DFT results

Mn3Zn2O8 (space group No. 166) | derived from a Pourbaix diagram (r2SCAN+U, with tabulated energies of ions and oxides) | highest energy above the Pourbaix hull per Mn atom at pH 14 for potentials from 0.6 to 1.5 V: 0.98 eV
MnMgO3 (space group No. 148) | derived from a Pourbaix diagram (r2SCAN+U, with tabulated energies of ions and oxides) | highest energy above the Pourbaix hull per Mn atom at pH 14 for potentials from 0.6 to 1.5 V: 0.54 eV